When ordered BeSnAs0.5P1.5 (C2, #5) is calculated with DFT-r2SCAN, the theoretical energy band gap is 1.1 eV.
We ran DD-r²SCANH with spin-orbit coupling on Ca2 I1 Na1 O6 (P21/c, #14) and found that its theoretical energy band gap is 6.8 eV.
We ran r²SCANh on Ni1 O4 Te1 (P21/c, #14) and found that its theoretical energy band gap is 2.3 eV.
We ran DFT-HSE06 on In1 Nb1 O3 (Fd-3m, #227) and found that its theoretical energy band gap is 0.0 eV.
We ran DFT-HSE06 on double perovskite Ba2YSbO6 and found that its theoretical energy band gap is 5.7 eV.
When BaWN3 (P21/c) is calculated with DFT-HSE06, the theoretical energy band gap is 2.3 eV.
When C2 Cr1 Ti1 (R-3m, #166) is calculated with DFT-r2SCAN, the theoretical energy band gap is 0.0 eV.
When O6 Sc3 Y1 (P21/m, #11) is calculated with DD-r²SCANH with spin-orbit coupling, the theoretical energy band gap is 5.1 eV.
We ran evGW0 on chalcopyrite BeSiAs2 (I-42d) and found that its theoretical energy band gap is 2.0 eV.
When SrCu2O2 (I41/amd) is calculated with DFT-HSE06, the theoretical energy band gap is 3.2 eV. Experiment gives it a band gap of 3.3 eV (tetragonal, direct).
When As2 O1 Sr4 (I4/mmm, #139) is calculated with TASK, the theoretical energy band gap is 2.3 eV.
We ran DD-r²SCANH with spin-orbit coupling on BaAu2GeSe4 (I222) and found that its theoretical energy band gap is 1.3 eV.
We ran DFT-r2SCAN on Ba2 Cu1 O2 Se1 (C2/m, #12) and found that its theoretical energy band gap is 0.7 eV.
We ran r²SCAN+rVV10 on NaCl-type LuTe and found that its theoretical energy band gap is 0.0 eV.
We ran DD-RSH-CAM with spin-orbit coupling on O4 Sc4 Se3 (Amm2, #38) and found that its theoretical energy band gap is 1.3 eV.
We ran DFT-r2SCAN on ordered W0.1875Mo0.8125 (Amm2, #38) and found that its theoretical energy band gap is 0.0 eV.
We ran DFT-HSE06 on C3 La2 N6 (C2/c, #15) and found that its theoretical energy band gap is 3.9 eV.
We ran DFT-PBEsol on Pd1 Pt2 Sc4 (I4/mmm, #139) and found that its theoretical energy band gap is 0.0 eV.
We ran DFT-HSE06 on F6 Hf1 Li2 (P-31m, #162) and found that its theoretical energy band gap is 9.9 eV.
We ran G0W0 with spin-orbit coupling on Cd4OS3 (P-43m) and found that its theoretical energy band gap is 1.5 eV.
We ran DFT-r2SCAN on Co3 Fe2 Mn1 (P4/mmm, #123) and found that its theoretical energy band gap is 0.0 eV.
When Ba3 O7 Sn2 (I4/mmm, #139) is calculated with DFT-HSE06, the theoretical energy band gap is 3.5 eV.
When B1 Zr2 (R-3m, #166) is calculated with DFT-r2SCAN, the theoretical energy band gap is 0.0 eV.
We ran DD-r²SCANH with spin-orbit coupling on B1 La1 N2 (P-1, #2) and found that its theoretical energy band gap is 3.5 eV.
When Sr3(AsO4)2 (R-3m) is calculated with DFT-HSE06, the theoretical energy band gap is 6.2 eV.
We ran evGW0 on Ba8Zr3Sb4O24 (Pm-3m) and found that its theoretical energy band gap is 5.6 eV.
When Cd2ZnS3 (Imm2) is calculated with DFT-HSE06, the theoretical energy band gap is 2.4 eV.
We ran DFT-r2SCAN on Ca1 Ga2 O7 Sb2 (R32, #155) and found that its theoretical energy band gap is 3.6 eV.
When Ni2B (I4/mcm) is calculated with DFT-r2SCAN, the theoretical energy band gap is 0.0 eV. In experiments on it, the band gap is 0 eV (metallic, no gap).
When NaCl-type HfC is calculated with DFT-r2SCAN, the theoretical energy band gap is 0.0 eV.
When AlGeTe3 (R-3) is calculated with DFT-HSE06, the theoretical energy band gap is 1.7 eV.
We ran DFT-r2SCAN on Ba2YTaO6 (I4/m) and found that its theoretical energy band gap is 4.1 eV. In the lab, Ba2YTaO6 (Fm-3m) shows a band gap of 4.6 eV (powder, diffuse reflectance).